DFT results

| Compound | Space group | System | Theory | Remark | Result | expt. |
|---|---|---|---|---|---|---|
| tetragonal HfNbSi2As2 | #99 | - | r2SCAN | - | phonon contribution to the basal-plane electrical resistivity at 300 K 17.77 micro-ohm cm; phonon contribution to the c-axis resistivity at 300 K 77.23 micro-ohm cm; λ_ep 0.355; 300 K electron mean free path 10.20 nm | - |
| hexagonal NbVP | #189 | - | r2SCAN | doubtful | phonon contribution to the basal-plane electrical resistivity at 300 K 115.4 micro-ohm cm; phonon contribution to the c-axis resistivity at 300 K 64.19 micro-ohm cm; λ_ep 0.266; 300 K electron mean free path 4.245 nm | - |
| tetragonal PtPdNi2Si2 | #99 | +0.8% uniaxial strain along [001] | PBEsol | - | phonon contribution to the basal-plane electrical resistivity at 300 K 11.05 micro-ohm cm; phonon contribution to the c-axis resistivity at 300 K 14.19 micro-ohm cm; λ_ep 0.125; 300 K electron mean free path 24.28 nm | - |
| trigonal BaAl2H2 | #164 | - | PBEsol | doubtful | phonon contribution to the basal-plane electrical resistivity at 300 K 24.68 micro-ohm cm; phonon contribution to the c-axis resistivity at 300 K 33.02 micro-ohm cm; λ_ep 0.073; 300 K electron mean free path 40.36 nm | - |
| rhombohedral ScLiGa2 | #166 | on the lattice of ScCuGa2 | r2SCAN | - | phonon contribution to the basal-plane electrical resistivity at 300 K 22.51 micro-ohm cm; phonon contribution to the c-axis resistivity at 300 K 23.13 micro-ohm cm; λ_ep 0.344; 300 K electron mean free path 7.934 nm | - |
| tetragonal V2PdCu | #123 | on the lattice of V2NiCu | r2SCAN | - | phonon contribution to the basal-plane electrical resistivity at 300 K 16.43 micro-ohm cm; phonon contribution to the c-axis resistivity at 300 K 26.81 micro-ohm cm; λ_ep 0.550; 300 K electron mean free path 4.074 nm | - |
| tetragonal YScSb | #129 | - | r2SCAN | - | phonon contribution to the basal-plane electrical resistivity at 300 K 35.60 micro-ohm cm; phonon contribution to the c-axis resistivity at 300 K 162.5 micro-ohm cm; λ_ep 0.277; 300 K electron mean free path 4.649 nm | - |
| Sc2MgZn | P4/mmm | - | r2SCAN | - | phonon contribution to the basal-plane electrical resistivity at 300 K 43.69 micro-ohm cm; phonon contribution to the c-axis resistivity at 300 K 37.36 micro-ohm cm; λ_ep 0.314; 300 K electron mean free path 4.497 nm | - |
| tetragonal MoNi6In | #123 | - | r2SCAN | - | phonon contribution to the basal-plane electrical resistivity at 300 K 42.61 micro-ohm cm; phonon contribution to the c-axis resistivity at 300 K 53.17 micro-ohm cm; λ_ep 0.286; 300 K electron mean free path 3.973 nm | - |
| SnGeSi6 | R3 | - | PBEsol | doubtful | phonon contribution to the basal-plane electrical resistivity at 300 K 157.5 micro-ohm cm; phonon contribution to the c-axis resistivity at 300 K 141.0 micro-ohm cm; λ_ep 0.385; 300 K electron mean free path 5.255 nm | - |
| rhombohedral CaCu2Si | #166 | - | r2SCAN | - | phonon contribution to the basal-plane electrical resistivity at 300 K 12.83 micro-ohm cm; phonon contribution to the c-axis resistivity at 300 K 53.40 micro-ohm cm; λ_ep 0.452; 300 K electron mean free path 8.782 nm | - |
| tetragonal Y3RuZn2 | #123 | - | r2SCAN | - | phonon contribution to the basal-plane electrical resistivity at 300 K 32.22 micro-ohm cm; phonon contribution to the c-axis resistivity at 300 K 33.48 micro-ohm cm; λ_ep 0.622; 300 K electron mean free path 4.258 nm | - |
| tetragonal SrRuIrAs2 | #119 | - | r2SCAN | - | phonon contribution to the basal-plane electrical resistivity at 300 K 43.63 micro-ohm cm; phonon contribution to the c-axis resistivity at 300 K 81.25 micro-ohm cm; λ_ep 0.478; 300 K electron mean free path 4.566 nm | - |
| hexagonal Y2NS | #194 | on the lattice of Sc2NS | r2SCAN | - | phonon contribution to the basal-plane electrical resistivity at 300 K 12.55 micro-ohm cm; phonon contribution to the c-axis resistivity at 300 K 53.65 micro-ohm cm; λ_ep 0.350; 300 K electron mean free path 9.226 nm | - |
| trigonal Ta2V2CN | #156 | on the lattice of Ta2Nb2CN | PBEsol | - | phonon contribution to the basal-plane electrical resistivity at 300 K 35.26 micro-ohm cm; phonon contribution to the c-axis resistivity at 300 K 34.08 micro-ohm cm; λ_ep 0.398; 300 K electron mean free path 4.520 nm | - |
| TiNi4Al5 | P4/mmm | on the lattice of CoNi4Al5 | PBEsol | - | phonon contribution to the basal-plane electrical resistivity at 300 K 9.437 micro-ohm cm; phonon contribution to the c-axis resistivity at 300 K 20.22 micro-ohm cm; λ_ep 0.264; 300 K electron mean free path 11.37 nm | - |
| Pd2ZnAl | P4/mmm | on the lattice of Pd2AuAl | PBEsol | - | phonon contribution to the basal-plane electrical resistivity at 300 K 15.16 micro-ohm cm; phonon contribution to the c-axis resistivity at 300 K 8.729 micro-ohm cm; λ_ep 0.583; 300 K electron mean free path 10.87 nm | - |
| rhombohedral Zr3Nb3Ir2 | #155 | - | r2SCAN | - | phonon contribution to the basal-plane electrical resistivity at 300 K 37.91 micro-ohm cm; phonon contribution to the c-axis resistivity at 300 K 37.64 micro-ohm cm; λ_ep 0.448; 300 K electron mean free path 3.900 nm | - |
| HfS | P63/mmc | - | PBEsol | doubtful: two programs disagree under PBEsol | phonon contribution to the basal-plane electrical resistivity at 300 K 24.43 micro-ohm cm; λ_ep 0.404 | - |
| hexagonal ZrNiSi | #186 | on the lattice of TiNiSi | PBEsol | - | phonon contribution to the basal-plane electrical resistivity at 300 K 23.42 micro-ohm cm; phonon contribution to the c-axis resistivity at 300 K 54.61 micro-ohm cm; λ_ep 0.182; 300 K electron mean free path 18.43 nm | - |
| hexagonal Hf2Al | #194 | - | r2SCAN | - | phonon contribution to the basal-plane electrical resistivity at 300 K 49.55 micro-ohm cm; phonon contribution to the c-axis resistivity at 300 K 34.77 micro-ohm cm; λ_ep 0.524; 300 K electron mean free path 3.214 nm | - |
| VTaC2 | R-3m | - | PBEsol | - | phonon contribution to the basal-plane electrical resistivity at 300 K 30.11 micro-ohm cm; phonon contribution to the c-axis resistivity at 300 K 33.39 micro-ohm cm; λ_ep 0.770; 300 K electron mean free path 3.597 nm | - |
| tetragonal TiHfNiAu | #99 | on the lattice of TiTaNiAu | r2SCAN | - | phonon contribution to the basal-plane electrical resistivity at 300 K 15.05 micro-ohm cm; phonon contribution to the c-axis resistivity at 300 K 22.11 micro-ohm cm; λ_ep 0.262; 300 K electron mean free path 7.848 nm | - |
| tetragonal Mg2AlSn | #139 | - | r2SCAN | - | phonon contribution to the basal-plane electrical resistivity at 300 K 6.732 micro-ohm cm; phonon contribution to the c-axis resistivity at 300 K 9.712 micro-ohm cm; λ_ep 0.531; 300 K electron mean free path 11.79 nm | - |
| Sc2AsSe | R-3m | - | r2SCAN | - | phonon contribution to the basal-plane electrical resistivity at 300 K 17.96 micro-ohm cm; phonon contribution to the c-axis resistivity at 300 K 22.47 micro-ohm cm; λ_ep 0.282; 300 K electron mean free path 8.089 nm | - |
| tetragonal Y2ZnGa | #123 | - | r2SCAN | - | phonon contribution to the basal-plane electrical resistivity at 300 K 29.62 micro-ohm cm; phonon contribution to the c-axis resistivity at 300 K 35.47 micro-ohm cm; λ_ep 0.309; 300 K electron mean free path 6.885 nm | - |
| hexagonal Sc4SnC2Se | #187 | - | r2SCAN | - | phonon contribution to the basal-plane electrical resistivity at 300 K 33.64 micro-ohm cm; λ_ep 0.460; 300 K electron mean free path 8.330 nm | - |
| rhombohedral PdCu | #166 | - | PBEsol | - | phonon contribution to the basal-plane electrical resistivity at 300 K 2.654 micro-ohm cm; phonon contribution to the c-axis resistivity at 300 K 2.709 micro-ohm cm; λ_ep 0.116; 300 K electron mean free path 34.85 nm | PdCu (Pm-3m): resistivity = 5.48 μΩ cm (polycrystal, 295 K, resistometry) |
| trigonal Mo3Cu2Al3 | #156 | on the lattice of Ta3Cu2Al3 | PBEsol | - | phonon contribution to the basal-plane electrical resistivity at 300 K 91.33 micro-ohm cm; phonon contribution to the c-axis resistivity at 300 K 244.0 micro-ohm cm; λ_ep 0.579; 300 K electron mean free path 2.133 nm | - |
| tetragonal Cu2Sn | #129 | - | PBEsol | - | phonon contribution to the basal-plane electrical resistivity at 300 K 5.669 micro-ohm cm; phonon contribution to the c-axis resistivity at 300 K 6.899 micro-ohm cm; λ_ep 0.334; 300 K electron mean free path 14.43 nm | - |
| tetragonal TiCu2Ga | #123 | - | r2SCAN | - | phonon contribution to the basal-plane electrical resistivity at 300 K 37.71 micro-ohm cm; phonon contribution to the c-axis resistivity at 300 K 17.39 micro-ohm cm; λ_ep 0.568; 300 K electron mean free path 3.050 nm | - |
| tetragonal WAgPtNi | #119 | - | r2SCAN | - | phonon contribution to the basal-plane electrical resistivity at 300 K 27.83 micro-ohm cm; phonon contribution to the c-axis resistivity at 300 K 102.8 micro-ohm cm; λ_ep 0.444; 300 K electron mean free path 3.517 nm | - |